Simulation summary

Formula & Symmetry & System & Functional & Remark & Result & lab value \\
\hline
Ru₃Al₂B₂ & Cmmm & - & DFT-LDA & - & attenuation length at a wavelength of 30.4 nm from time-dependent DFT 26.2 nm; attenuation length at a wavelength of 58.4 nm from time-dependent DFT 7.3 nm; reflectance at a wavelength of 30.4 nm from time-dependent density functional theory 0.95 %; reflectance at a wavelength of 58.4 nm from time-dependent density functional theory 26.3 % & - \\
C15 ScAl₂ & - & - & DFT (r2SCAN) & - & width of the energy window where the principal components of Re ε differ in sign 0.00 eV; L* colour parameter 84; minimum plasma frequency over polarization directions 4.17 eV & - \\
MgPdAl & Pnma & wavelength: 633, thickness: 10 & DFT (PBE) & - & chroma √(a*² + b*²) 17; solar-weighted absorptance of a planar surface 27 %; light transmittance τ_v of a layer of thickness 10 nm under daylight illumination 38 %; width of the energy window where the principal components of Re ε differ in sign 0.00 eV; ΔR between polarizations at 633 nm 4 points & - \\
Ga(NH2)F2 & Amm2 & - & HSE06+D3 & - & volume 9.7 Å³ per atom & - \\
Li₂CdGe & F4̄3m & (111) face & DFT (r2SCAN) & - & surface formation energy 0.63 J/m2 & - \\
AlRhB2O6 & R-3 & temperature: 300 & Boltzmann equation in PET-MAD, on a structure that the potential relaxed and DFT didn't & - & ratio of coherences' conductivity κ_C to total lattice thermal conductivity at room temperature (Boltzmann equation, machine-learned force field) 1 %; relative contribution of four-phonon processes to the scattering of heat-carrying modes at room temperature, from the Boltzmann transport equation with a machine-learned potential 2 %; Λ_50 at room temperature (phonon BTE, MLIP) 95.8 nm & - \\
GeTe (germanium(II) telluride) & Imm2 & start: r²SCAN & GW (G0W0 from r2SCAN) & - & computed E_gap 0.73 eV & GeTe (distorted rock salt, R3m): band gap 0.6 eV \\
SrLaPH & R3m & - & a learned potential, which relaxed it where DFT didn't & - & equilibrium volume predicted by a machine-learned interatomic potential 24.29 Å³ per atom; MLIP formation energy of the MLIP-relaxed structure -0.937 eV/atom; energy above the convex hull after relaxation with a machine-learned potential alone 180 meV atom⁻¹ & - \\
CaNiC₂ & P4/mmm & - & DFT (r2SCAN) & - & E_form -0.11 eV/atom & - \\
SnNbCl7 & Cm & - & r2SCAN+rVV10 with independent particles and HSE06's gap, where absorption reaches 1 per μm & by direct transitions alone, 0.03 eV above the indirect gap & absorption onset (α = 1 μm⁻¹) 2.14 eV & - \\
K₄Li₃Be₃(BF₄)F₁₂ & P3 & - & DFT (r2SCAN) & - & electronic dielectric constant 1.78 & - \\
pseudowollastonite (monocalcium silicate) & C2/c & - & DFT (r2SCAN) & - & computed E_gap 5.45 eV & - \\
LiCa₂NiN₂ & Pmmm & - & r2SCAN+rVV10 & - & density 3.21 g cm⁻³; decomposition energy ΔE_d (compound minus competing phases) -1 meV atom⁻¹; E_coh 4.23 eV/atom; D(E_F) 0.20 per eV per atom & - \\
demicheleite-(Cl) (bismuth thiochloride) & - & - & r2SCAN+rVV10 with independent particles and r2SCAN+rVV10's gap & - & independent-particle electronic dielectric constant 7.67; spread in the absorption edge across light polarizations 0.29 eV & - \\
SeBr₄ (selenium(IV) bromide) & I4/mmm & - & r2SCAN+D4 & - & computed E_gap 0.00 eV & - \\
Y₅I₈ & C2/m & - & r2SCAN+rVV10 & - & maximum local moment m_max 0.31 μ_B; μ_0M 0.01 T; absolute spin polarisation at the Fermi level 13 %; energetic preference for ferromagnetism over the lowest-lying alternative ordering -24 meV per magnetic atom & - \\
anatase titanium(IV) oxide & I4₁/amd & - & a calculation of effective masses (r2SCAN on HSE06's structure, without spin-orbit coupling) & - & hole effective mass in the lightest direction 1.18 mₑ; hole effective mass in the heaviest direction 2.21 mₑ; energy separation to the next band at the valence band maximum 0.22 eV; minimum interband spacing to the next-higher band over near-edge electron states 0.51 eV; smallest energy separation to the next band among states near the valence band maximum 0.00 eV & hole mass 0.8 m_e (anatase) \\
PdBi2 & I4/mmm & - & DFT (PBE) & - & magnetic moment per atom 0.00 μB per atom & - \\
CuSe₂Cl & P2₁/c & - & r2SCAN+D4 & - & smallest energy separation to the next band among states near the valence band maximum 0.00 eV; hole effective mass in the lightest direction 1.00 mₑ; hole effective mass in the heaviest direction 16.66 mₑ; energy separation to the next band at the valence band maximum 0.06 eV; valence-band effective mass ratio of the heaviest to the lightest in-plane direction 1.3; m_h* (lightest in-plane direction) 1.01 mₑ & - \\
SbSCl & Pnma & - & r2SCAN+rVV10 & without LO-TO splitting & highest Γ-point phonon frequency 328 cm^-1 & - \\
CaSb₂Se₂S₂ & R3̄m & start: r²SCAN & GW (G0W0 from r2SCAN) & - & computed E_gap 1.16 eV & - \\
SrHCl (strontium hydride chloride) & P4/nmm & - & DFT (r2SCAN) & - & magnetic moment per atom 0.00 μB per atom & - \\
2H-LiTaS₂ & P6₃/mmc & temperature: 300 & Boltzmann equation in r2SCAN & - & Tr(κ_L)/3 at room temperature from DFT (r2SCAN) and the Boltzmann transport equation 13.06 W/m·K & - \\
MgZrBr4Cl2 & C2 & - & r2SCAN+rVV10 & - & E_form -1.82 eV/atom & - \\